Simulation summary

We ran r²SCAN+rVV10 on KBC7 [No. 187] and found that its magnetic moment is 0.00 μB per atom.

We ran DFT (r2SCAN) on zirconium diarsenide [No. 129] and found that its shear modulus is 48 GPa and its Young's modulus is 128 GPa.

We ran DFT (PBEsol) on Cs11Sb3O13 [No. 1] (compare: mixture) and found that its volume in PBEsol is 27.70 Å³ per atom and its formation energy in PBEsol is -1.503 eV per atom.

We ran DFT (r2SCAN) on Ti3InGa2 [No. 51] and found that its volume is 16.6 Å³ per atom.

We ran DFT (r2SCAN) on Y3Si2 [No. 127] (element: Si) and found that its surface energy of the lowest termination of the easiest face is 1.15 J/m², its work function of the lowest termination of the easiest face is 3.26 eV and its share of Si in the easiest face as seen from above is 22 %.

When AgIrS2 [P21/m] is calculated with r²SCANh, the calculated band gap is 1.71 eV.

When Hg11RuTe4S8 [No. 1] is calculated with r²SCAN+rVV10, the volume is 27.7 Å³ per atom.

When Ca7BeNb8F48 [No. 160] is calculated with DFT (r2SCAN), the density is 2.69 g/cm³, the energy above competing phases is 55 meV/atom and the cohesive energy is 5.31 eV/atom.

We ran DFT (r2SCAN) on GdSnTaO6 [No. 14] and found that its density is 8.11 g/cm³, its energy above competing phases is 45 meV/atom and its cohesive energy is 6.51 eV/atom.

When Sc8HfB12N2F [R3m] is calculated with DFT (PBEsol), the volume is 10.4 Å³ per atom.

When GaSnSbO6 [No. 102] is calculated with DFT (r2SCAN), the shear modulus is 107 GPa and the Young's modulus is 275 GPa.

When Ge2S3 [R-3] is calculated with optB86b-vdW, the magnetic moment is 0.00 μB per atom.

When Na3VSe4 [No. 33] is calculated with r²SCAN+rVV10, the volume is 24.5 Å³ per atom.

When NaTl4In5Se10 [No. 140] is calculated with hybrid DFT (HSE06), the calculated band gap is 1.34 eV.

We ran DFT (r2SCAN) on the (111) surface of Ce2Ni4Al3 [Cmce] (no spin) and found that its work function is 2.91 eV.

When cesium zirconate [No. 63] is calculated with DFT (r2SCAN), the bulk modulus is 47 GPa.

When Ni4Al3Ge [No. 146] is calculated with DFT (r2SCAN), the volume is 12.1 Å³ per atom.

We ran DFT (r2SCAN) on the (013) surface of ZrWMn [Imma] and found that its surface energy is 2.50 J/m².

We ran r²SCAN+rVV10 on the (0001) surface of Mo3N4 [P63/mmc] and found that its work function is 7.08 eV.

We ran band alignment (HSE06, as a correction to r²SCAN+rVV10) on the (101) surface of Mg4CdS5 [No. 12] (against: water) and found that its margin for making hydrogen at pH 7 by HSE06 is 1.34 eV, its margin for making oxygen at pH 7 by HSE06 is 0.45 eV and its limiting margin for splitting neutral water by HSE06 at the most stable face is 0.45 eV.

When Na7Ti12O28 [No. 6] is calculated with DFT (r2SCAN), the bulk modulus is 94 GPa.

We ran DFT (r2SCAN) on CaBe2N2 [P4/mbm] and found that its volume is 10.6 Å³ per atom. In the lab, CaBe2N2 (I4/mcm) shows a volume of 10.64 Å³/atom (diffraction).

We ran r²SCAN+rVV10 on Ag3BiF6 [P21/c] and found that its formation energy is -1.70 eV per atom.

We ran r²SCAN+rVV10 on ThSb3N [No. 11] and found that its magnetic moment is 0.00 μB per atom.